Simulation summary

crystal & symmetry & case & functional & remark & result & measured \\
\hline
MgNi₂P & #62 & - & PBEsol & - & length of lattice vector a 6.382 angstrom; unit cell dimension b 6.279 angstrom; cell length c 4.970 angstrom; density 5.758 g/cc; mean nearest-neighbour distance 2.319 angstrom & a = 6.477, b = 6.364, c = 5.001 Å (Guinier X-ray powder diffraction, on the paper's own axes) \\
HfZrN & Cmmm & at 4 GPa & PBEsol & - & length of lattice vector a 7.433 angstrom; unit cell dimension b 7.551 angstrom; cell length c 3.229 angstrom; density 10.40 g/cc; mean nearest-neighbour distance 2.212 angstrom; minimum first-shell coordination distance d_min of Zr 2.232 angstrom & - \\
W4Se5Te3 & P3m1 & -2.25% uniaxial strain along [1-100], other dimensions held & PBE+D3(BJ) & - & calculated minimum direct band gap 0.747 eV & - \\
Ge₂Si₃C₃Sn₂ & #160 & - & LDA & - & formation enthalpy 0.35 eV atom⁻¹ & - \\
Sn₃Zr₃P₅N₃ & #174 & - & MACE-MPA-0 (machine-learned potential) & without LO-TO splitting & ω_max(Γ) 499 cm-1 & - \\
BaPbHf₂O₆ & #25 & ε_[001] = +1.6%, uniaxial & PBEsol & - & length of lattice vector a 4.118 angstrom; unit cell dimension b 8.227 angstrom; cell length c 4.214 angstrom; density 9.277 g/cc; mean nearest-neighbour distance 2.174 angstrom; minimum first-shell coordination distance d_min of Ba 2.846 angstrom & - \\
bcc copper & - & - & PBE & - & density 8.704 g/cc; mean nearest-neighbour distance 2.507 angstrom; length of lattice vector a 2.894 angstrom; shortest Cu–X distance (X any atom) 2.507 angstrom & Cu (cubic, Fm-3m): density 8.96 g/cm³ (298 K) \\
GeSi3C3Sn & P3m1 & - & PET-OMat-S (machine-learned potential) & without LO-TO splitting & ω_max(Γ) 766 cm-1 & - \\